DFT results

Task: estimate the r²SCAN result for the lithium rhodium oxide LiRhO2 [No. 227].
Answer: volume 9.5 Å³/atom

Q: What does r²SCAN give for Be [No. 191]?
A: The volume is 8.1 Å³/atom.
As measured, Be (P63/mmc) has a volume of 8.11 Å³/atom (diffraction).

Task: estimate the r²SCAN result for the technetium carbide Tc3C [No. 194].
Answer: density 10.42 g/cm³, cohesive energy 6.40 eV/atom and states at Fermi level 0.742 per eV per atom

Task: estimate the r²SCAN result for the calcium chloride CaCl2 [No. 205].
Answer: density 2.37 g/cm³ and cohesive energy 4.28 eV/atom
In the lab, CaCl2 (Pnnm) shows a density of 2.1 g/cm³ (298 K) and a cohesive energy of 291.5 kcal/mol, or 4.214 eV per atom.

Q: What does LDA give for Ta2Si2CN4 [No. 164]?
A: The density is 8.58 g/cm³ and the states at Fermi level is 0.16 per eV per atom.

Task: estimate the r²SCAN result for the magnesium hafnium cadmium boride MgHfCdB3 [No. 164].
Answer: calculated band gap 0.00 eV

Task: estimate the HSE result for the gallium aluminum selenide GaAlSe3 [No. 9].
Answer: calculated band gap 2.43 eV

Task: estimate the r²SCAN result for the barium selenide BaSe3 [No. 113].
Answer: electronic permittivity 7.26

Task: estimate the r²SCAN result for Na2Pd4TlIn [P4/mmm].
Answer: shear modulus 35 GPa and Young's modulus 94 GPa

Q: What does GGA-PBE give for the technetium cobalt silicide Tc3CoSi2 [No. 123]?
A: The formation energy is -0.30 eV/atom.

Q: What does LDA give for the strontium nickel germanide Sr2Ni5Ge3 [No. 166]?
A: The magnetic moment is 0.00 μB/atom.

Q: What does r²SCAN give for the lanthanum ruthenium germanide La3Ru2Ge3 [No. 63]?
A: The volume is 23.0 Å³/atom.

Task: estimate the r²SCAN with the coupling to phonons result for the barium strontium tin silicide Ba3SrSn3Si [No. 38].
Answer: Sommerfeld coefficient γ in r2SCAN 6.41 mJ/(mol K²)

Task: estimate the rev-vdW-DF2 result for Sb2TeI [R-3m].
Answer: magnetic moment 0.00 μB/atom

Q: What does HSE give for KGe2H [No. 186]?
A: The calculated band gap is 1.25 eV.

Q: What does HSE give for the lithium indium gallium oxide Li2InGaO4 [No. 82]?
A: The magnetic moment is 0.00 μB/atom.